DFT results

Formula & Symmetry & System & Method & Remark & Result & measured \\
\hline
monoclinic AlB$_{2}$N$_{3}$ & No. 8 & - & DFT-PBE & - & unit cell dimension a 4.641 Å; b 7.937 Å; lattice parameter c 3.233 Å; ρ 2.751 g/cc; average nearest-neighbor distance 1.522 Å; Al–neighbour distance averaged over the 4 closest atoms 1.901 Å & - \\
orthorhombic Pt$_{2}$SiGe & No. 26 & (010) surface plane, t$_{film}$ = 18.3 Å & PET-OMat-S (machine-learned potential) & - & surface energy σ 1.48 J m⁻² & - \\
monoclinic Cd$_{12}$Se$_{9}$TeS$_{2}$ & No. 8 & - & PET-OMat-S (machine-learned potential) & - & volume 29.7 Å^3/atom & - \\
orthorhombic iron tetraboride & No. 58 & (010) surface plane, t$_{film}$ = 10.5 Å & DFT-PBEsol & doubtful & surface energy σ 3.88 J m⁻² & - \\
trigonal TaMoN$_{2}$ & No. 164 & $\mathrm{V_{Ta}}^{×}$ defect, supercell size: 36 atoms, reference: pure elements & DFT-PBE & - & formation enthalpy 1.28 eV & - \\
Bi2NbVO8 & I-4m2 & - & LAK & - & direction-averaged hole mass m$_{h}$ (harmonic mean) 0.789 m_e; enthalpy of mixing ΔH$_{mix}$ from the I41/amd end members BiVO$_{4}$ and BiNbO$_{4}$ 2.142 meV per atom & - \\
orthorhombic InGaAlAs$_{3}$ & No. 44 & (010) surface plane, t$_{film}$ = 4.1 Å & HSE06@PBE & - & computed minimum direct band gap 2.060 eV & - \\
tetragonal TiVO$_{4}$ & No. 119 & - & MACE-MPA-0 (machine-learned potential) & - & softest optical mode frequency at q = 0 (negative if unstable) 26.38 cm-1 & - \\
tetragonal InLiO & No. 123 & (110) surface plane, t$_{film}$ = 6.4 Å & PW91 & doubtful: it includes the strain energy of another functional's geometry & surface energy σ 0.41 J m⁻² & - \\
rhombohedral MgZn$_{3}$O$_{4}$ & No. 160 & (11-20) surface plane, t$_{film}$ = 8.1 Å & DFT-PBE & - & valence band maximum below the vacuum level 5.66 eV & - \\
sinoite (disilicon dinitride oxide) & - & (010) surface plane, t$_{film}$ = 11.0 Å & HSE06@PBE & - & valence band maximum below the vacuum level 7.52 eV & - \\
CrI2 & Cmc21 & sheet, 4 layers & DFT (LDA) & doubtful & cleaving energy 0.24 J m⁻² & - \\
Sn4S6TeSe & R3m & - & MACE-MPA-0+D3(BJ) (machine-learned potential) & - & G$_{VRH}$ 25.39 GPa; Young's modulus E in the Hill approximation 64.15 GPa; highest zone-center phonon frequency of the computed cell 301.5 cm-1; enthalpy of mixing ΔH$_{mix}$ from the R-3m end members Sn$_{2}$S$_{3}$Se and Sn$_{2}$S$_{3}$Te 5.135 meV per atom; Poisson's ratio ν$_{H}$ in the Hill approximation 0.263; speed of sound (longitudinal, polycrystalline) 3.981 km s⁻¹ & - \\
monoclinic Ca$_{2}$SrMgSi$_{2}$ & No. 14 & $\mathrm{La_{Ca}}$ defect (8-fold site), 1/8 substitution & PW91 & doubtful: it includes the strain energy of another functional's geometry & substitution energy 0.06 eV & - \\
monoclinic Li$_{2}$H$_{4}$O$_{2}$BrCl & No. 11 & - & SevenNet-0 (machine-learned potential) & - & polycrystalline transverse sound velocity 2.330 km s⁻¹; θ$_{D}$ from elastic constants 334.9 K & - \\
fcc aluminum & - & - & DFT-PBEsol & - & volume 16.2 Å^3/atom & volume = 16.60 Å³/atom (diffraction) \\